Computed values

Experimentally, UO2F2 (R-3m) has a density of 6.37 g/cm³. Within r2SCAN+rVV10, UO2F2 (R-3m) is found to have a density of 6.67 g cm⁻³, a signed distance to the hull of all other phases (positive above) of -96 meV atom⁻¹ and a cohesive energy E_c of 6.16 eV atom⁻¹.
Li2FeF4 (Pbam, No. 55) was studied in r2SCAN+U, where its V/N equals 10.7 Å³ per atom.
K4NiPd3F12 (Im-3m) was studied in r2SCAN+U, where its total magnetic moment per atom equals 0.00 μ_B/atom.
Within hybrid DFT (HSE06), Pb(PF6)F (P-1, No. 2) is found to have a calculated band gap of 7.21 eV.
Within r2SCAN+U+rVV10, Rb3Fe4Cl12 (R-3) is found to have a ΔH_f of -1.50 eV atom⁻¹.
When TaVO5 (Pnma) is measured, the volume is 16.19 Å³/atom (diffraction). TaVO5 (Cmcm, No. 63) was studied in DFT (r2SCAN), where its V/N equals 16.7 Å³ per atom.
SrLaVO4 (I4mm, No. 107) was studied in DFT (PBEsol), where its V/N equals 13.0 Å³ per atom.
La2GaAlO6 (C2/m) was studied in hybrid DFT (HSE06), where its calculated smallest direct band-gap energy E_g,dir equals 5.44 eV.